At the HSE06 level, L-SbOF (Pnma) shows a computed Eg of 4.3 eV.

According to r²SCAN+U, Fe2F7 (I4/mmm) has a mass density of 3.52 g cm⁻³ and an E_compound − E_competing phases of 45 meV per atom.

At the r2SCAN level, TiMnFeSi (F-43m) shows a mass density of 6.72 g cm⁻³, an E_compound − E_competing phases of 101 meV per atom, a cohesive energy of 4.72 eV atom⁻¹ and a total density of states (TDOS) at EF of 0.73 per eV per atom.

According to r²SCAN+U, Ni2FeO6 (P-31m) has a net magnetic moment μ of 0.0 Bohr magnetons per atom.

In the lab, ZnTe (F-43m) shows a band gap of 2.2 eV (approximate). According to HSEsol, ZnTe (P6422) has a computed Eg of 1.3 eV.

At the r²SCAN+rVV10 level, AgAlCl5 (C2/m) shows an atomic volume of 27 Å³/atom.

At the r2SCAN level, CoFeO3 (Pna21) shows a mass density of 5.45 g cm⁻³, an E_compound − E_competing phases of 64 meV per atom and a cohesive energy of 5.03 eV atom⁻¹.

According to PBE, Ta4IrB4 (C2/m) has a formation enthalpy of -0.8 eV atom⁻¹.

According to PBEsol+DMFT at 600 K, paramagnetic, CaCu3Rh4O12 (Im-3) has a DMFT mass enhancement of 1.3, a γ_DMFT per f.u. of 47.1 mJ/(mol K²), a largest single-axis instantaneous local moment from dynamical mean-field theory of 1.27 μ_B, a maximum persistent local moment μ_loc (one Cartesian component, paramagnetic DMFT) of 0.2 μ_B and an energy gap from paramagnetic DMFT of 0.0 eV.

At the r2SCAN level, CsAuAs2 (R-3) shows a mass density of 5.68 g cm⁻³, an E_compound − E_competing phases of 5 meV per atom and a cohesive energy of 2.91 eV atom⁻¹.

According to PBE, Ca2EuMg2 (P42/mnm) has a mass density of 2.68 g cm⁻³, an E_compound − E_competing phases of 20 meV per atom, a cohesive energy of 1.81 eV atom⁻¹ and a total density of states (TDOS) at EF of 0.96 per eV per atom.

According to r2SCAN, BaSrTiReO6 (P4/nmm) has a net magnetic moment μ of 0.0 Bohr magnetons per atom.

According to r2SCAN, AgCrF5 (C2/c) has a net magnetic moment μ of 0.6 Bohr magnetons per atom.

According to r²SCAN+U, MnTiO4 (C2/m) has a net magnetic moment μ of 0.0 Bohr magnetons per atom.

In experiments on CoSiO3 (orthopyroxene, Pbca), the density is 4.222 g/cm³. According to r²SCAN+U, CoSiO3 (C2/c) has a mass density of 4.11 g cm⁻³ and an E_compound − E_competing phases of 13 meV per atom.

According to r²SCAN+U, MnCrO(PO4) (C2/c) has a formation enthalpy of -2.4 eV atom⁻¹.

Experiment gives BiSI (Pnma) a band gap of 1.5 eV (powder, room-temperature diffuse reflectance). At the HSE06 level, BiSI (F-43m) shows a computed Eg of 2.6 eV.

At the an optimally tuned hybrid (PBE-based) level, Ba2IF3 (P-3m1) shows a tuned short-range Hartree–Fock exchange fraction of 50.4 % and a Wannier spread Ω of the orbital used for tuning of 2.42 Å².

According to PBE, ScGa (Cmcm) has a bulk modulus K of 76 GPa.

At the r²SCAN+U level, Ba2CoRuO6 (P-3m1) shows an atomic volume of 14 Å³/atom.

At the r²SCAN+rVV10 level, Ba2HgAs2 (Pnnm) shows a computed Eg (direct) of 0.79 eV.

At the r2SCAN level, LuYTaVO8 (I-4) shows a net magnetic moment μ of 0.0 Bohr magnetons per atom.

At the HSE06 with spin-orbit coupling level, K2NiP2 (Cmcm) shows an Eg,dir − Eg (HSE06+SOC) of 0.02 eV and a HSE06 energy gap without minus with spin-orbit interaction of 0.00 eV.

According to r²SCAN+U+rVV10, VOF2 (Ima2) has an atomic volume of 13 Å³/atom.